compound	space group	case	method	result	expt.
SnInAg5	P21/m	-	phonons alone in r2SCAN, at 300 K	electron mean free path at 300 K 12.6 nm	-
TiCuPS5	P-1	-	hybrid DFT (HSE06)	theoretical band gap 1.43 eV	-
SnAsS	P-1	-	r2SCAN+rVV10	shear modulus 10 GPa; Young modulus 27 GPa	-
Au2FeCuO4	P2/m	-	r2SCAN+U	V/N 12.1 Å^3/atom	-
Ba2TiO4	P21/c	(011) surface	r2SCAN+rVV10	γ_surf 0.85 J/m^2	-
Cr8V	I4/mmm	(101) facet	DFT (r2SCAN)	γ_surf 2.64 J/m^2	-
AlZn2O2N	Cmc21	-	DD-RSH-CAM with spin-orbit coupling	theoretical band gap 4.13 eV	-
chalcopyrite magnesium germanium diarsenide	-	-	G0W0@r2SCAN, before the exciton	theoretical E_g (G0W0, no excitonic correction) 1.70 eV	-
CdZnGe2P4	I-4	-	r2SCANh	theoretical smallest direct gap 1.97 eV; theoretical band-gap energy (incl. SOC) 1.87 eV; crystal density 4.40 g/cm3; formation energy with respect to competing phases 12 meV/atom	-
CdPdSm	P-62m	(11-20) facet	DFT (r2SCAN)	γ_surf 1.14 J/m^2	-
In2BeS4	I-42m	-	r2SCAN+rVV10	crystal density 3.88 g/cm3; formation energy with respect to competing phases 29 meV/atom; crystal binding energy relative to isolated atoms 3.93 eV/atom	-
AlIn2N3	Cmc21	-	r2SCAN+rVV10	formation energy -0.58 eV/atom	-
SbI3Br2Cl6	P-1	-	hybrid DFT (HSE06)	theoretical band gap 1.81 eV	-
Ni2FeSbO6	R3	-	r2SCAN+U	bulk modulus B_0 199 GPa	-
GaNaTe2	I4/mcm	-	DFT (r2SCAN)	net magnetization 0.00 μB/atom	-
Al2Ag2SeS3	C2	-	B3LYP	formation energy -1.00 eV/atom	-
Ga3Co4Ta	I4/mmm	-	DFT (r2SCAN)	shear modulus 98 GPa; Young modulus 252 GPa	-
TbCoSi3	I4mm	-	DFT (r2SCAN)	width of the hyperbolic energy window 0.00 eV; CIE 1976 a,b chroma 1; CIELAB lightness 79.5; a* 1; b* 1; smallest principal plasma frequency ħω_p 3.52 eV	-
VIn3O7	Cmcm	-	DFT (r2SCAN)	theoretical smallest direct gap 1.86 eV	-
CrHfSi	Pnma	-	DFT-LDA	bulk modulus B_0 199 GPa	-
Al2GaN3	Cm	-	r2SCAN+rVV10	net magnetization 0.00 μB/atom	-
MgCd4O5	I-4	-	hybrid DFT (HSE06)	theoretical smallest direct gap 1.63 eV	-
Sc3Ir	Pnma	-	DFT (r2SCAN)	crystal density 6.35 g/cm3; formation energy with respect to competing phases 35 meV/atom; crystal binding energy relative to isolated atoms 5.45 eV/atom; N(E_F) 0.60 per eV per atom	-
Ag2BaSiS4	I-42m	-	r2SCAN+rVV10	static dielectric constant 10.0	-
CsCl-type PtSc	-	-	DFT (r2SCAN)	formation energy -1.32 eV/atom	formation enthalpy = -209.6 kJ/mol
CuZrMg2	I4/mmm	-	DFT (r2SCAN)	crystal density 4.41 g/cm3; formation energy with respect to competing phases 15 meV/atom; crystal binding energy relative to isolated atoms 3.33 eV/atom; N(E_F) 0.47 per eV per atom	-
Cu2AgSbS4	I-42m	-	DFT (r2SCAN)	net magnetization 0.00 μB/atom	-
Sn2SrO3	P21/c	-	DFT (r2SCAN)	crystal density 4.93 g/cm3; formation energy with respect to competing phases 83 meV/atom; crystal binding energy relative to isolated atoms 4.76 eV/atom	-
Ga6HfY	P4/mmm	-	rev-vdW-DF2	V/N 18.2 Å^3/atom	-
MgCu2SiTe3S	Cm	-	an optimally tuned hybrid (PBE-based)	tuned SR EXX fraction 32.6 %; second central moment of the Wannier function used in the tuning procedure 3.08 Å²	-
GdSeF	P4/nmm	(001) facet	DFT (r2SCAN)	γ_surf 0.38 J/m^2	-
In4GeS4	Pa-3	-	r2SCAN+rVV10	V/N 25.2 Å^3/atom	volume = 24.75 Å³/atom (diffraction)